r²SCAN+D3(BJ)-ATM predicts that La2AlSbTe6 (Cm, no. 8) has a volume of 36.3 Å³/atom.
optB86b-vdW predicts that W2GaC (R3m) has a volume of 13.1 Å³/atom.
MACE-MPA-0 (machine-learned potential) predicts that Ba2Ca2P2O (I4/mmm, no. 139) has a volume of 26.1 Å³/atom.
PET-MAD-S 1.6 (machine-learned potential) gives LaRu2GeP (I4mm, no. 107) a volume of 18.2 Å³/atom.
HISS predicts that chalcopyrite AgInS2 (I-42d) (-1% uniaxial strain along [100]) has a volume of 24.4 Å³/atom. Experimentally, unstrained AgInS2 (I-42d) has a volume of 24.16 Å³/atom (diffraction).
HSE06 gives BiCuO4 (Cmmm, no. 65) (biaxial ε_∥ = +0.5%, (001) plane) a volume of 11.5 Å³/atom.
PBEsol gives Hg3SSe2 (Imm2) a volume of 27.6 Å³/atom.
PBEsol gives ordered Cs0.5Rb0.5ZnSb (P-3m1, no. 164) a volume of 34.0 Å³/atom.
LDA gives Ag3PS4 (Pmn21) (+0.5% biaxial strain in the (001) plane) a volume of 19.9 Å³/atom. In experiments on unstrained Ag3PS4 (Pmn21), the volume is 21.32 Å³/atom (diffraction).
HSE06 predicts that ZnIn4Sb4S (R3m, no. 160) has a volume of 32.4 Å³/atom.
LDA predicts that Ti2HfCN2 (I4/mmm, no. 139) has a volume of 10.1 Å³/atom.
optB88-vdW gives BeCd4S5 (I-4) (at 1 GPa) a volume of 22.7 Å³/atom.